DFT results

At the GGA-PBE level, orthorhombic NbW$_{3}$C$_{4}$ [Imm2] (-3% equibiaxial strain in (100)) shows a distance from carbon to the furthest atom in its first coordination sphere of 2.229 Å and an ε$_{zz}$ (z normal to the (100) plane) of 2.254 %.

At the GGA-PBE level, PdAuPb4 [I422] (-1.2% biaxial strain in the (001) plane) shows a density of states N(E) averaged over approximately E$_{F}$ ± 0.2 eV of 0.450 states/eV per atom and a mean in-plane stress σ$_{∥}$ (positive = tensile) of -0.836 GPa.

At the GGA-PBEsol level, tetragonal KBr$_{2}$Cl [P4/mmm] shows a ΔE$_{f}$ of -1.08 eV atom⁻¹.

According to SevenNet-l3i5 (machine-learned potential), orthorhombic PdPtSi$_{2}$ [Pmc2$_{1}$] has a V/N of 15.3 Å³/atom.

At the MEAM (force field) level, orthorhombic Co$_{3}$Pd [Imm2] (-2.4% equibiaxial strain in (010)) shows a V/N of 12.0 Å³/atom.

According to GGA-PBEsol, MgMn6Sn6 [P6/mmm] (+2% biaxial strain in the (0001) plane) has a density of states N(E) averaged over approximately E$_{F}$ ± 0.4 eV of 0.620 states/eV per atom, a spin polarisation near the Fermi level of -30.30 %, a maximum local spin moment of 2.316 μ_B, a strain energy per atom of 10.21 meV atom⁻¹ and a mean in-plane stress σ$_{∥}$ (positive = tensile) of 4.805 GPa. In the lab, unstrained MgMn6Sn6 (P6/mmm) shows an ordered moment of 2.29 μB (single crystal, for Mn, 5 K, single-crystal neutron diffraction).

At the SevenNet-l3i5+D3(BJ) (machine-learned potential) level, trigonal SnZrS$_{4}$ [P$\bar{3}$m1] shows a V/N of 22.2 Å³/atom.

According to optB88-vdW, tetragonal TaVC$_{2}$ [P4/mmm] has a density of states N(E) averaged over approximately E$_{F}$ ± 0.2 eV of 0.519 states/eV per atom and an average band velocity magnitude at E$_{F}$ of 5.053 10⁵ m/s.

According to RPBE, tetragonal La$_{2}$AgZnSb$_{4}$ [P$\bar{4}$m2] (-3% equibiaxial strain in (001)) has a density of states N(E) averaged over approximately E$_{F}$ ± 0.2 eV of 0.234 states/eV per atom, a strain energy per atom of 16.37 meV atom⁻¹ and a mean in-plane stress σ$_{∥}$ (positive = tensile) of -3.271 GPa.

At the GGA-PBEsol level, monoclinic SnGeSb$_{4}$Se$_{8}$ [Cm] shows a lattice constant a of 12.78 Å, a lattice constant b of 5.680 Å, a unit cell dimension c of 11.48 Å, a density ρ of 5.760 g/cm³, a mean distance to the closest neighbouring atom of 2.685 Å and a conventional unit-cell parameter β of 115.0 degrees.

According to vdW-DF2, trigonal Al$_{2}$ScN$_{3}$ [P3m1] (uniaxial ε_[1$\bar{1}$00] = +4.5%, ε$_{⊥}$ = 0) has a calculated energy band gap of 3.11 eV.

At the GGA-PBE level, In2GaAlO6 [Cm] (+2% biaxial strain in the (001) plane) shows an electron band mass of 0.21 m₀.

According to DFT-LDA, tetragonal Cu$_{4}$GaAsO$_{8}$ [I$\bar{4}$m2] has a magnetic moment per atom of 0.00 μB per atom.

At the PBE+U level, monoclinic Gd$_{4}$S$_{3}$Br$_{6}$ [C2/c] shows a ΔE$_{f}$ of -2.28 eV atom⁻¹.

According to r²SCAN, VFe2Al [Fm-3m] has a V/N of 11.3 Å³/atom.

According to r²SCAN, orthorhombic LiSnVO$_{4}$ [Imma] has a maximum local spin moment of 1.840 μ_B.

At the revPBE level, B2 ScAl [Pm-3m] (-2.4% biaxial strain in the (001) plane) shows a density of states N(E) averaged over approximately E$_{F}$ ± 0.2 eV of 0.408 states/eV per atom and an average band velocity magnitude at E$_{F}$ of 4.376 10⁵ m/s.

At the PET-OMat-S (machine-learned potential) level, In2Ag3Bi2 [C2/m] (remark: without LO-TO splitting) shows a highest phonon wavenumber at q = 0 (without LO–TO splitting) of 140 cm⁻¹.

According to GGA-PBEsol, tetragonal Fe$_{2}$ZrSi$_{2}$ [I4/mmm] (+1.2% equibiaxial strain in (001)) has a density of states N(E) averaged over approximately E$_{F}$ ± 0.2 eV of 0.716 states/eV per atom, a strain energy per atom of 2.853 meV atom⁻¹ and a mean in-plane stress σ$_{∥}$ (positive = tensile) of 3.073 GPa.

At the AM05 level, tetragonal NbAg$_{2}$ [I4/mmm] (at 9 GPa) shows a density of states N(E) averaged over approximately E$_{F}$ ± 0.2 eV of 0.636 states/eV per atom and an average band velocity magnitude at E$_{F}$ of 6.032 10⁵ m/s.

According to GGA-PBEsol, beta-MoSi$_{2}$ [P6$_{2}$22] (remark: doubtful: the gap is so narrow that the bands may be crossed or inverted) has a calculated energy band gap of 0.04 eV.

According to MACE-MPA-0 (machine-learned potential), L12 Ti$_{3}$Al [Pm$\bar{3}$m] (remark: without LO-TO splitting) has a highest phonon wavenumber at q = 0 (without LO–TO splitting) of 224 cm⁻¹.

At the GGA-PBE level, monoclinic MnFe$_{3}$ [C2/m] (-1% equibiaxial strain in (001)) (remark: doubtful) shows a V/N of 10.9 Å³/atom.

According to vdW-DF-cx, a two-dimensional crystal of MoSSe (remark: doubtful) has an electron affinity (EA) of 3.75 eV.